Computed values

| Compound | Symmetry | System | Method | Remark | Result | lab value |
|---|---|---|---|---|---|---|
| ordered Hf₀.₇₅Zr₀.₂₅O₂ | C2/m, no. 12 | -3% (001) biaxial strain, out-of-plane dimension fixed | r2SCANh | - | computed band gap 5.53 eV | - |
| In₂Al₃BN₆ | P3m1, no. 156 | - | DFT (PBE) | - | computed band gap 0.29 eV | - |
| ordered W₀.₅Mo₀.₅SSe | P6̄m2, no. 187 | - | rev-vdW-DF2 | - | electron effective mass 0.64 m_e | - |
| Fe₂Ni | Fm3̄m, no. 225 | - | DFT-LDA | - | density of states within about 0.2 eV of the Fermi level 1.201 states/eV per atom; mean Fermi velocity 2.147 10⁵ m/s; spin polarisation near the Fermi level -70.01 %; largest spin moment on one atom 2.625 μB | - |
| Sc₂SeTe₂ | R3̄m, no. 166 | - | r2SCAN+rVV10 | doubtful: so small a gap may close between the k-points | computed band gap 0.06 eV | - |
| SnSe₂ | Ibam, no. 72 | - | DFT-LDA | doubtful | hole mass (harmonic mean over directions) 1.529 m_e | - |
| Eu₂Hg₆Al | C2/m, no. 12 | - | PBE+U | - | formation energy -0.29 eV/atom | - |
| ordered Ga₀.₅Al₀.₅As₀.₂₅P₀.₇₅ | Fmm2, no. 42 | -1% uniaxial deformation along [010] | GW (G0W0@PBE) | - | computed band gap 1.87 eV | - |
| delafossite InCuO2 | R-3m | at 1.5 GPa | AM05 | - | volume 13.8 Å³/atom | InCuO2 (R-3m) at ambient pressure: volume 13.60 Å³/atom (diffraction) |
| ordered Ge₀.₂₅Si₀.₇₅ | Pmn2₁, no. 31 | biaxially strained by -1.5% in the (010) plane | GFN1-xTB (tight binding) | - | lowest optical phonon at the zone centre (negative if imaginary) 80.06 cm⁻¹ | - |
| Ga2SeS | P-6m2 | P-6m2 order with 0% unlike pairs | PET-OMAD-S+D3(BJ) (machine-learned potential) | - | energy relative to the P-6m2 order with 33% unlike pairs 0.499 meV/atom | - |
| ScNbAs₂Cl₂ | P6̄m2, no. 187 | - | LAK | - | density of states within about 0.2 eV of the Fermi level 0.576 states/eV per atom | - |
| HfSiO₄ | I4̄m2, no. 119 | in the HfTiO₄ lattice | DFT (PBE) | - | lowest optical phonon at the zone centre (negative if imaginary) -264.4 cm⁻¹; mean electronic relative permittivity 4.002 | unstrained HfSiO4 (phase not stated): electronic permittivity 3.8 |
| ordered Hf₀.₅Ti₀.₅MoS₄ | C2/m, no. 12 | - | PET-MAD-S 1.6 (machine-learned potential) | - | bulk modulus 52 GPa | - |
| ordered Hf₀.₇₅Ti₀.₂₅N | R3̄m, no. 166 | - | r2SCAN meta-GGA | - | density of states within about 0.2 eV of the Fermi level 0.307 states/eV per atom | - |
| ordered In₁.₅Al₀.₅O₃ | R3, no. 146 | - | optB86b-vdW | doubtful: it includes the strain energy of another functional's geometry | formation energy -2.10 eV/atom | - |
| SrSnTi2Se6 | P4/mmm | at 1.5 GPa | DFT (PBE) | - | volume 24.5 Å³/atom | - |
| K₂MnAlF₇ | Imma, no. 74 | - | PBE+U | - | lattice constant a 7.641 Å; lattice constant b 10.68 Å; lattice constant c 8.013 Å | - |
| TiN | - | - | PW91 | - | density of states within about 0.2 eV of the Fermi level 0.408 states/eV per atom; mean Fermi velocity 7.226 10⁵ m/s | - |
| NaPdPSe₄ | I4/mcm, no. 140 | - | PBE0@PBE | - | computed band gap 2.27 eV | - |
| PtPdAu₂ | P2/m, no. 10 | - | DFT (PBEsol) | - | formation energy -0.02 eV/atom | - |
| BaSnHf₂O₆ | Pmm2, no. 25 | - | DFT (PBE) | - | formation energy -2.96 eV/atom | - |
| Ni₃Ag₃Sn₂ | Pm, no. 6 | -1.6% uniaxial deformation along [100] | DFT (PBEsol) | - | volume 15.3 Å³/atom | - |
| Hf2CoNiSi2 | R3m | +0.5% uniaxial strain along [0001] | DFT (PBEsol) | - | volume 15.7 Å³/atom | - |